| Compound | Symmetry | System | observed | Theory | Remark | Result |
|---|---|---|---|---|---|---|
| lithium rhenium nitride LiReN₂ | R3m | - | - | r2SCAN meta-GGA | - | calculated density 9.98 g/cm^3; formation energy with respect to competing phases -235 meV/atom; cohesive energy (E_coh) 5.34 eV atom⁻¹ |
| potassium sodium cadmium telluride KNaCdTe₂ | P3m1 | - | - | HSEsol | - | E_form -0.89 eV atom⁻¹ |
| Ba3BiO3Br3 | Pnma | - | - | HSE06 hybrid DFT | - | computed Eg 4.98 eV |
| gadolinium aluminum fluoride GdAlF₆ | R-3 | - | - | r2SCAN meta-GGA | - | calculated density 4.19 g/cm^3; formation energy with respect to competing phases 61 meV/atom; cohesive energy (E_coh) 5.69 eV atom⁻¹ |
| barium iridium hydride Ba₂IrH₅ | P4/nmm | gap: HSE06, wavelength: 589, thickness: 500 | - | an independent-particle absorption spectrum (r2SCAN, shifted to HSE06's gap) | - | computed absorption onset offset E_onset − Eg 0.00 eV; difference in optical absorption threshold between polarizations 0.02 eV; α at λ = 589 nm 15.05 per μm; maximum theoretical power conversion efficiency (PCE) of a solar absorber layer 500 nm thick 25.6 %; refractive index at a wavelength of 589 nm 2.25; birefringence Δn at 589 nm 0.635 |
| potassium mercury oxide K₂HgO₂ | I4/mmm | - | - | HSE06 hybrid DFT | - | computed Eg 3.49 eV |
| iron cobalt nickel phosphide FeCoNiP | I-4 | - | - | r2SCAN meta-GGA | - | E_form -0.35 eV atom⁻¹ |
| Sr2FeH6 | Fm-3m | - | - | r2SCAN meta-GGA | - | E_form -0.58 eV atom⁻¹ |
| rubidium lead chromium bromide Rb₂PbCrBr₆ | P-1 | - | - | r2SCAN+rVV10 | - | magnetic moment 0.00 μ_B/atom |
| K2FeIO6 | P-31c | - | - | r2SCAN meta-GGA | - | atomic volume 14.6 Å^3/atom |
| O₁₄P₂Pb₃WZn₃ | P321 | - | - | r2SCAN+rVV10 | - | calculated density 6.87 g/cm^3; formation energy with respect to competing phases 4 meV/atom; cohesive energy (E_coh) 5.08 eV atom⁻¹ |
| RbMn₂Bi₂ intermetallic | I4/mmm | - | - | r2SCAN meta-GGA | - | max. atomic moment 4.24 μB; saturation magnetic polarisation Js 0.00 T; absolute spin polarisation at the Fermi level 0.0 %; min(E_non-FM) − EFM -52 meV per magnetic atom |
| sodium orthothioborate (Na₃BS₃) | R32 | - | - | DFT (PBE) | - | elastic shear modulus 9 GPa; E 22 GPa |
| copper aluminum sulfide Cu₃AlS₄ | Pmn2₁ | - | - | r2SCAN+rVV10 | - | E_form -0.61 eV atom⁻¹ |
| barium cadmium niobate (Ba₃CdNb₂O₉) | P-3m1 | - | - | DD-r2SCANH with spin-orbit coupling | - | energy by which the lowest direct gap exceeds the band gap with the DD-r2SCANH functional 0.13 eV |
| lithium ruthenium zinc phosphide Li₃Ru₆Zn₂P₆ | I4/mmm | - | - | r2SCAN meta-GGA | - | magnetic moment 0.00 μ_B/atom |
| huntite-type terbium aluminium borate | - | - | - | DFT (PBE) | - | E_form -2.81 eV atom⁻¹ |
| uranium plutonium bromide UPuBr₆ | P-6 | - | - | r2SCAN+rVV10 | the magnetic order is undecided | magnetic moment 1.00 μ_B/atom |
| Li3YBi2 | P-3m1 | - | - | r2SCAN+rVV10 | - | calculated density 6.52 g/cm^3; formation energy with respect to competing phases -18 meV/atom; cohesive energy (E_coh) 3.19 eV atom⁻¹ |
| BiClO₂Sr | P2₁/m | NM calculation | - | r2SCAN+rVV10 | - | calculated density 5.63 g/cm^3; cohesive energy (E_coh) 4.57 eV atom⁻¹ |
| manganese chromium fluoride MnCrF₇ | Imma | - | - | r2SCAN+U | - | E_form -2.69 eV atom⁻¹ |
| SeO2 | Ibam | - | SeO2 (downeyite, P42/mbc): density 4.161 g/cm³ (X-ray) | r2SCAN+rVV10 | - | calculated density 3.93 g/cm^3; formation energy with respect to competing phases 21 meV/atom; cohesive energy (E_coh) 3.53 eV atom⁻¹; density of states at the Fermi level 0.00 per eV per atom |
| half-Heusler GePdZr | - | - | - | r2SCAN meta-GGA | - | atomic volume 19.2 Å^3/atom |
| bismuth rhodium telluride BiRhTe₂ | P2₁/m | - | - | r2SCAN+rVV10 | - | magnetic moment 0.00 μ_B/atom |
| scandium vanadium manganese germanide ScV₂Mn₆Ge₄ | P6/mmm | - | - | r2SCAN meta-GGA | - | magnetic moment 0.00 μ_B/atom |
| cesium chromium titanium nitride Cs₂CrTiN₄ | F-43m | - | - | r2SCAN+rVV10 | - | calculated density 4.81 g/cm^3; formation energy with respect to competing phases -22 meV/atom; cohesive energy (E_coh) 4.58 eV atom⁻¹ |
| Mn(CN)2 | P42nm | - | - | r2SCAN meta-GGA | - | maximum altermagnetic spin splitting 0.04 eV; energy gain of the most stable altermagnetic configuration over the lowest non-altermagnetic one 0.2 meV per magnetic atom |
| magnesium chromium nitride Mg₃CrN₄ | I-42m | - | - | HSE06 hybrid DFT | - | computed Eg 2.62 eV |
| La₂CuAu₂ intermetallic | P4/mbm | - | - | DFT (PBE) | - | atomic volume 25.7 Å^3/atom |
| rhenium boride Re₃B | Cmcm | - | band gap 0 eV (a metal, no gap) | r2SCAN meta-GGA | - | computed Eg 0.00 eV |
| copper mercury iodide CuHgI₃ | C222₁ | - | - | r2SCAN+rVV10 | - | atomic volume 34.4 Å^3/atom |
| barium iron nitride Ba₂FeN₃ | Cmce | - | - | r2SCAN meta-GGA | - | elastic shear modulus 36 GPa; E 94 GPa |